According to PBEsol, O10Ta3V (Pm) (-1.6% biaxial strain in the (001) plane) has a lattice constant a of 3.817 Å, a lattice constant b of 3.730 Å, a lattice constant c of 12.88 Å, a density of 6.829 g/cm³, a mean distance to the nearest neighbour of 1.856 Å and a shortest distance from Ta to its first shell of neighbours of 1.871 Å.

According to PBE, YScInN3 (P3m1) has a mean electron effective mass of 0.48 m_e.

According to PBE, FeCo3Te8 (R-3) has a density of 8.337 g/cm³, a mean distance to the nearest neighbour of 2.584 Å, a lattice constant a of 8.897 Å, a lattice constant c of 10.92 Å and a mean distance from the Te site to its 4 nearest neighbours of 2.677 Å.

According to PBE, ordered LaW0.5Mo0.5N3 (Pmm2) (at 2.5 GPa) has a longest distance from Mo to its first shell of neighbours of 1.776 Å and a change in volume of -4.329 %.

According to optB88-vdW, SnSi4C5 (P3m1) (-3% uniaxial strain along [1-100], other dimensions held) has a hole mass (harmonic mean over directions) of 0.602 m_e.

At the PBE0@PBE level, ordered Cd0.5Zn0.5Te (R3m) shows a calculated smallest direct gap of 2.030 eV.

According to PBEsol, a two-dimensional structure of Te2W (+1.6% biaxial strain in its plane) has a work function of 4.54 eV.

At the SevenNet-l3i5 (machine-learned potential) level, Hf3PbSe8 (Cmmm) (-0.75% uniaxial strain along [010]) shows a volume of 28.1 Å³/atom.

According to PBE0@PBE, NaMgSb (P4/nmm) has a calculated band gap of 2.25 eV.

Measurements on Al (Fm-3m) find a bulk modulus of 70 GPa. According to PBEsol, face-centered cubic Al has a bulk modulus of 84 GPa.

At the SCAN level, As4BTaZn2 (I-4) shows a calculated smallest direct gap of 0.394 eV.

According to HSE06@PBE, Hg2TeO3 (Pma2) (at 1.5 GPa) has a calculated smallest direct gap of 2.680 eV.

According to PET-OMat-S (machine-learned potential), MoNb (Cmmm) has a lowest optical phonon at the zone centre (negative if imaginary) of 181.3 cm⁻¹.

At the MACE-MPA-0 (machine-learned potential) level, GaLuO3 (C2/m) shows a formation energy of -2.95 eV/atom.

Experimentally, unstrained SeZn (F-43m) has an electronic permittivity of 6.2. Experimentally, unstrained SeZn (zincblende, F-43m) has a refractive index of 2.43 (at 1400 nm, 300 K). According to PBE, zinc-blende SeZn (F-43m) (-4.5% biaxial strain in the (001) plane, other dimensions held) has a lowest optical phonon at the zone centre (negative if imaginary) of 225.9 cm⁻¹, a mean electronic relative permittivity of 7.157 and a long-wavelength refractive index (mean over directions) of 2.675.

When unstrained BaS (Fm-3m) is measured, the highest zone-centre phonon is 150 cm⁻¹ (infrared reflection TO mode). At the PBEsol level, B1 BaS (+1.5% biaxial strain in the (001) plane, other dimensions held) (remark: without LO-TO splitting) shows a highest zone-center phonon frequency of 151 cm-1.